Calculations on SnPb₃Te₄ [P4/mmm] with r2SCAN yield a theoretical smallest valence-to-conduction band gap at the same k-point of 0.490 eV. Calculations on MnCoPdNi [Pmmm] (-3% biaxial strain in the (100) plane) with PBEsol yield a mean density of states in a window of roughly ±0.2 eV centred on EF of 1.309 states/eV per atom, a Fermi-surface average of vF of 2.341 10⁵ m/s, a degree of spin polarisation around EF of -0.08 %, a maximum atom-resolved spin moment of 2.970 μB, an E_strain of 17.23 meV per atom and a direction-averaged in-plane stress σip (positive for tension) of -8.050 GPa. Experiment gives Fe4NdAs12 (Im-3) a = 8.309 Å (X-ray diffraction). Calculations on Fe₄NdAs₁₂ [Im3̄] with PBE yield a unit-cell edge length a of 8.353 Å. With HSE06@PBE, we obtain for a two-dimensional (2D) nanosheet of Sn₂SeTe (remark: doubtful: the k-points may have missed a band edge, or a crossing of bands) an ionization potential (IP) of 4.41 eV. With PBE0, we obtain for pre-perovskite PbTiO3 [I4/m] a theoretical bandgap of 4.09 eV. When unstrained WS2 (2H, P63/mmc) is measured, the band gap is 1.35 eV (bulk). Calculations on tungsten disulfide [P6₃/mmc] ((0001) biaxial strain, ε = -1.5%) with GW (G₀W₀@PBE) yield a theoretical bandgap of 1.40 eV. When CsBr (Pm-3m) is measured, the formation enthalpy is -395 kJ/mol (298 K). Calculations on CsCl-type cesium bromide [Pm3̄m] with LDA yield a formation enthalpy of -2.27 eV/atom. With PBE+D4, we obtain for K2CaC2O6 [R-3m] (+1.5% biaxial strain in the (0001) plane) an effective mass of electrons of 1.19 mₑ. Calculations on LaRu3SiSb [P-6m2] (-0.8% uniaxial strain along [1-100]) with PBE yield a mean density of states in a window of roughly ±0.2 eV centred on EF of 0.874 states/eV per atom. Calculations on ZnCd₂BeSe₄ [Pm] (+1.5% biaxial strain parallel to (100), zero out-of-plane strain) with PBE yield a ⟨dNN⟩ of 2.436 Å, a shortest Cd–X distance (X in the first shell) of 2.626 Å and a largest Cd–ligand distance in the first coordination shell of 2.671 Å. Calculations on pyrite-type osmium diselenide ((001) biaxial strain, ε = -2.4%) with PBEsol (remark: doubtful) yield an E_strain of 28.93 meV per atom. Calculations on Sb₄S₃Te₃ [R3m] with MACE-MPA-0+D3(BJ) (machine-learned potential) yield a formation enthalpy of -0.25 eV/atom. With LDA, we obtain for AgIn2Sn2 [I4/mmm] a volume of 23.4 A^3/atom. With MACE-MPA-0 (machine-learned potential), we obtain for SnSrHf2O6 [Pmm2] a G_Hill of 65.23 GPa, a Hill-averaged Young's modulus of 169.1 GPa, a Poisson's ratio (Voigt–Reuss–Hill average) of 0.296, a longitudinal wave speed cL in a polycrystal of 5.456 km s⁻¹, a polycrystalline shear wave velocity of 2.937 km s⁻¹ and a Debye characteristic temperature from elastic data of 400.6 K. With PBE, we obtain for ScGa2AlO6 [R3] (R3 order with 23% unlike pairs) a volume of 10.2 A^3/atom. With r2SCAN, we obtain for stannite SnCdAg₂S₄ a theoretical smallest valence-to-conduction band gap at the same k-point of 0.634 eV. Calculations on AlGaN₂ [P3m1] ((0001) biaxial strain, ε = -2.4%) with PBEsol yield a theoretical bandgap of 2.65 eV. Calculations on TiZrBa₂O₆ [P4mm] (relaxed from P4mm) with PBE yield a volume of 14.2 A^3/atom. Calculations on cubic perovskite cesium tin iodide ([111] axis strained uniaxially by -1.2%) with HSE06@PBE yield a theoretical bandgap of 0.79 eV. As measured, AlAs (F-43m) has a volume of 22.67 Å³/atom (diffraction). Calculations on wurtzite aluminum arsenide [P6₃mc] with PBEsol yield a volume of 22.9 A^3/atom. With r²SCAN+rVV10, we obtain for TiWS₂Se₂ [P3m1] a theoretical bandgap of 0.00 eV. With PBE+D3(BJ), we obtain for HfSSe [P3m1] ((0001) biaxial strain, ε = -3.6%) a theoretical bandgap of 0.00 eV. Calculations on calcium magnesium silicide [Pnma] (+2.4% axial strain along [001] at fixed cross-section) with PBE yield an E_strain of 3.345 meV per atom and a uniaxial stress (tension positive) of 1.929 GPa. With PET-MAD-S 1.6 (machine-learned potential), we obtain for SnAuIn₃ [Cm] (+2.4% biaxial strain parallel to (001), zero out-of-plane strain) an E_strain of 8.584 meV per atom and a direction-averaged in-plane stress σip (positive for tension) of 2.176 GPa.